DFT results

γ-CuTi-type TiAg, +1.6% biaxial strain in the (110) plane by DFT (PBEsol) => density of states within about 0.2 eV of the Fermi level 0.504 states/eV per atom, mean Fermi velocity 3.297 10⁵ m/s, energy relative to the unstrained cell 2.734 meV/atom, mean in-plane stress, positive in tension 1.589 GPa
Ga6AlP3As4 in R3m, +2% biaxial strain in the (0001) plane by RPBE => electron effective mass 0.19 electron masses
Cu3Se2 in Cmm2, -1.2% biaxial strain in the (001) plane by DFT (PBE) (remark: doubtful: it relaxed to a cell whose proportions differ from the given one's by over 8%) => volume 18 Å³ per atom; vs measured: unstrained Cu3Se2 (P-421m): volume 17.56 Å³/atom (diffraction)
Co3Pt2Cu3Al8 in Pmm2 by vdW-DF-C09 (remark: doubtful: the smearing may have much effect on the result) => magnetic moment 0.0 μB per atom
AgAuSb in P4/nmm, on the lattice of MnAuSb by DFT (r2SCAN) => density of states within about 0.4 eV of the Fermi level 0.327 states/eV per atom
MnBi2Te4 in R-3m by rev-vdW-DF2 => volume 32 Å³ per atom; vs measured: volume 31.69 Å³/atom (diffraction)
AuCrO2 in R-3m, on the lattice of AgCrO2 by DFT (PBEsol) => magnetic moment 0.8 μB per atom
ZnSiN2 in P21/c by PBE+D3 (remark: doubtful: it includes the strain energy of another functional's geometry) => energy relative to the Pna21 structure 94.01 meV/atom